Calculated properties

According to r²SCAN+rVV10, orthorhombic Ba2GaTiS5 (Cmc21, orthorhombic) has an antiferromagnetic-to-paramagnetic transition temperature of 6.8 K, a mean-field transition temperature TMF of 42 K and a Curie–Weiss temperature of 30 K. According to DFT-HSE06, an Ir-on-Al substitution in amorphous Al50N50 (at.%) (site-averaged) (remark: this method failed its lab check in oxides; a learned potential made the glass) has a double acceptor level (-2/-1) above Ev of 2.32 eV, a double acceptor level (-2/-1) below Ec of 1.19 eV, a transition level (-2/0) above Ev of 2.21 eV and a transition level (-2/0) below Ec of 1.31 eV. At the DFT-r2SCAN level, orthorhombic Pt3AgZn4 (Pmmm, orthorhombic) shows an asymmetry parameter of the electric field gradient at Ag of 0.27. According to DFT-HSE06, Ca on La's site next to N on O's site in rhombohedral LaAlO3 (R-3c) has a transition level (+3/+4) above Ev of 0.58 eV, a transition level (+3/+4) below Ec of 4.88 eV, a triple donor level (+2/+3) above Ev of 1.40 eV, a triple donor level (+2/+3) below Ec of 4.06 eV, a double acceptor level (-2/-1) above Ev of 2.18 eV and a double acceptor level (-2/-1) below Ec of 3.28 eV. At the r²SCAN + spin-orbit coupling level, tetragonal Co2MoSi (P4/mmm, tetragonal) shows a magnetocrystalline anisotropy energy per unit volume of -0.94 MJ/m³ and a magneto-crystalline anisotropy energy E_MCA of -0.13 meV per magnetic atom. At the r²SCAN+U level, rhombohedral Ag2MnTeO6 (R3, rhombohedral) (T = 300 K) shows a κph ∥ a of 2.7 W/(m·K), a κph ∥ b of 2.7 W/(m·K) and a lattice part of the thermal conductivity along c of 1.0 W/(m·K). At the r²SCAN+rVV10 level, Rb3Tm3NpS8 (R-3m) (remark: 4f levels left out) shows a calculated Eg (with SOC) of 1.22 eV. At the r²SCAN with HSE06 band edges level, Nb on La's site in LaNbO4 (I41/a) (in the growth that favours it most) shows a defect formation energy of the +2 charge state for EF at the valence band edge of -5.38 eV, a defect formation energy of the +1 charge state for EF at the valence band edge of -2.14 eV, a defect formation energy of the 0 charge state for EF at the valence band edge of 2.09 eV and a defect formation energy of the -2 charge state for EF at the valence band edge of 12.64 eV. At the DFT-r2SCAN level, cubic CoIrAl2 (Fm-3m, cubic) shows a real relative permittivity (n² − k²) at 633 nm of -2.3. At the DFT-r2SCAN level, LaRh2SnSb (P4/nmm) shows a universal anisotropic index of 0.24. According to r²SCAN + spin-orbit coupling, tetragonal Mn4Ir2GaSi (P-4m2, tetragonal) has a μ_orb of Ir (spins ∥ c) of 0.012 μ_B and a μ_orb of Ir (spins ∥ a) of -0.010 μ_B. At the r²SCAN with HSE06 band edges level, an Ag-on-Hf substitution in monoclinic hafnium oxide (P21/c, monoclinic) (at the chemical potential limit most favorable to the defect) shows an energy of defect formation with the Fermi level at the gap centre of 1.89 eV. According to DFT-r2SCAN, Tl2RuW3O12 (C2/m) has an average partial charge on thallium by Bader partitioning of 0.87 e, an average partial charge on ruthenium by Bader partitioning of 2.04 e, an average partial charge on tungsten by Bader partitioning of 3.17 e and an average partial charge on oxygen by Bader partitioning of -1.11 e. According to r²SCAN + spin-orbit coupling, rhombohedral Al3CrS6 (R3, rhombohedral) has a chromium orbital moment m_orb for the [−0.10 1 −0.08] spin direction of -0.015 μ_B and a chromium orbital moment m_orb for the [1 0.93 0.61] spin direction of -0.014 μ_B. According to r²SCAN with HSE06 band edges, Cr on Sn's site in Ca2Al2Sn2O9 (Pbcn) (in the growth that favours it most) has an energy of defect formation with the Fermi level at the gap centre of 0.77 eV. At the GW (G0W0@HSE06) level, monoclinic IrBiAs (P21/c, monoclinic) shows a calculated minimum direct band gap of 0.50 eV, a calculated Eg (with SOC) of 0.31 eV and a calculated lowest direct bandgap including spin-orbit interaction of 0.42 eV. According to r²SCAN with HSE06 band edges, a native In interstitial in tetragonal Ba3In2O6 (I4/mmm, tetragonal) (at the chemical potential limit most favorable to the defect) (remark: further charges may be stable) has a defect formation energy of the +3 charge state for EF at the valence band edge of -3.28 eV, a defect formation energy of the +2 charge state for EF at the valence band edge of -1.28 eV, a defect formation energy of the +1 charge state for EF at the valence band edge of 0.77 eV and a defect formation energy of the 0 charge state for EF at the valence band edge of 2.86 eV. At the r²SCAN+rVV10 with HSE06 band edges level, Bi12SiO20 (100) (I23)/Sr4As2O (001) (I4/mmm) (remark: this method missed its lab check) shows a conduction-band edge of Bi12SiO20 above that of Sr4As2O of -1.29 eV. According to r²SCAN + spin-orbit coupling, CrMnFe14 (Cmmm) has a μ_orb of Cr (spins ∥ c) of -0.019 μ_B, a μ_orb of Mn (spins ∥ c) of 0.008 μ_B, an orbital moment μL of Cr for b-axis magnetisation of -0.018 μ_B and an orbital moment μL of Mn for b-axis magnetisation of 0.001 μ_B. According to DFT-r2SCAN, LaMg3Ir2 (C2/m) has a main component Vzz of the EFG tensor at La of 4.30 ×10²¹ V/m², an asymmetry parameter of the electric field gradient at La of 0.76, a La NQCC (absolute value) of 21.4 MHz and a frequency of the uppermost La NQR line of 4.30 MHz. At the G0W0@HSE06 level, KCu3S2 (C2/m) (on the r2SCAN structure) shows a calculated Eg of 1.90 eV. Experiment gives it a band gap of 1.46 eV (powder, UV-vis absorption). At the r²SCAN + spin-orbit coupling level, La2ZrFe9 (R-3m) shows a magnetocrystalline anisotropy energy per unit volume of -0.31 MJ/m³ and a magneto-crystalline anisotropy energy E_MCA of -0.041 meV per magnetic atom. According to r²SCAN + spin-orbit coupling, orthorhombic Fe3Pt4Zn (Pmmm, orthorhombic) has a magnetocrystalline anisotropy energy per unit volume of 0.69 MJ/m³ and a magneto-crystalline anisotropy energy E_MCA of 0.16 meV per magnetic atom. According to r²SCAN with HSE06 band edges, trigonal Ba3ZnNb2O9 (barium zinc niobate) (P-3m1, trigonal) has a p-type doping limit above the VBM of 1.81 eV. At the DFT-r2SCAN level, orthorhombic ordered Ta0.75Nb0.25C (Cmmm, orthorhombic) shows a first (lowest) plasmon energy of 18.27 eV. According to DFT-r2SCAN, hexagonal SrPt2Cu3 (P6/mmm, hexagonal) has a main component Vzz of the EFG tensor at Pt of -13.3 ×10²¹ V/m² and an asymmetry parameter of the electric field gradient at Pt of 0.00. According to r²SCAN+rVV10 shifted to the HSE06 gap, orthorhombic RbPo (Pbam, orthorhombic) has an α_dir(589 nm) of 44 per μm. According to r²SCANh, B2 TiRu (Pm-3m, cubic) has an E_form of -0.94 eV/atom. Measurements on TiRu (Pm-3m) find a formation enthalpy of -154 kJ/mol, or -0.798 eV per atom (by calorimetry). At the GW (G0W0@r²SCAN) level, monoclinic AgCd2InS4 (Cm, monoclinic) shows a calculated Eg of 1.52 eV. At the r²SCAN+rVV10 shifted to the HSE06 gap level, Rb2LaUSe4 (P2/m) shows a refractive index at 589 nm for light polarized along b of 1.95, a refractive index na at 589 nm of 2.06 and a refractive index along c* at a wavelength of 589 nm of 2.21. According to DFT-r2SCAN, the 193Ir Mössbauer spectrum of orthorhombic Mg8IrSn2 (Immm, orthorhombic) has a quadrupole splitting (QS) at the Ir site of -2.26 mm/s, a main component Vzz of the EFG tensor at Ir of -14.5 ×10²¹ V/m² and an asymmetry parameter of the electric field gradient at Ir of 0.23. According to r²SCAN + spin-orbit coupling, tetragonal BaCrSe2 (P4/nmm, tetragonal) has a μ_orb of Cr (spins ∥ c) of -0.009 μ_B and a μ_orb of Cr (spins ∥ a) of 0.005 μ_B.